Computed values

[HSE06+D3] triclinic Be₃Te₈SeO₁₆F₁₂ (space group P1, no. 1): atomic volume = 14.3 Å3/atom
[r2SCAN+U+rVV10] hexagonal In₆Fe₅NiO₁₈ (space group P6̄2m, no. 189): atomic volume = 11.6 Å3/atom
[r2SCAN] Mg2Al2O5 (space group C2/m): atomic volume = 9.4 Å3/atom
[r2SCAN] Cr3GeTe3 (space group P63/m): atomic volume = 24.9 Å3/atom
[r2SCAN] orthorhombic Mn₄WNb₇Ge₂ (space group Pmm2, no. 25): atomic volume = 15.8 Å3/atom
[r2SCAN] monoclinic AgNiCa₂ (space group C2/m, no. 12): atomic volume = 25.6 Å3/atom
[r2SCAN] orthorhombic FeHfSi₃ (space group Pba2, no. 32): atomic volume = 14.4 Å3/atom
[r2SCAN] rutile TaO₂: atomic volume = 11.7 Å3/atom [experiment: TaO2 (I41/a): volume 11.31 Å³/atom (diffraction)]